Calculations on CO2 (P42/mnm) (at 2 GPa) with LDA yield a volume of 11.1 Å³ per atom. In the lab, CO2 (Pa-3) at ambient pressure shows a volume of 14.82 Å³/atom (150 K, diffraction).
Calculations on monoclinic PbGe2Si3N8 (#6) with r2SCAN yield a volume of 12.1 Å³ per atom.
With PBEsol, we obtain for tetragonal WPd7 (#139) (at 1.5 GPa) a volume of 14.5 Å³ per atom.
With PET-OMat-S (machine-learned potential), we obtain for rhombohedral CoAlF6 (#148) a volume of 11.9 Å³ per atom.
Calculations on triclinic C50H60N4S2 (#2) (at 2 GPa) with HSE06+D3(BJ) (remark: doubtful: the cell isn't fully relaxed) yield a volume of 8.1 Å³ per atom. Experiment gives C50H60N4S2 (P-1) at ambient pressure a volume of 9.71 Å³/atom (293 K, diffraction).
With HSE06, we obtain for ZrGeO4 (I41/a) (-1.5% biaxial strain in the (001) plane) a volume of 10.2 Å³ per atom. Experiment gives unstrained ZrGeO4 (I41/a) a volume of 10.41 Å³/atom (diffraction).
Calculations on tetragonal AgIn4AlSe8 (#111) with MS2 yield a volume of 28.2 Å³ per atom.
With PET-OMat-S (machine-learned potential), we obtain for tetragonal YAg2Ga2 (#139) (at 7.5 GPa) a volume of 18.5 Å³ per atom.
With SOGGA, we obtain for hexagonal scandium phosphide (#194) (started as wurtzite) a volume of 22.2 Å³ per atom. Experimentally, ScP (Fm-3m) has a volume of 18.74 Å³/atom (diffraction).
Calculations on pyrite-type silicon diphosphide (#205) with SevenNet-0 (machine-learned potential) yield a volume of 15.8 Å³ per atom. When it is measured, the volume is 15.36 Å³/atom (diffraction).
With PET-MAD-S 1.6 (machine-learned potential), we obtain for Zn2SiO4-V (Imma) a volume of 9.9 Å³ per atom. When Zn2SiO4 (Imma) is measured, the volume is 9.90 Å³/atom (diffraction).
With r2SCAN+D3(BJ), we obtain for rhombohedral tantalum disulfide (#166) (+1% uniaxial strain along [0001]) a volume of 19.7 Å³ per atom. Experimentally, unstrained TaS2 (Fmm2) has a volume of 35.06 Å³/atom (diffraction).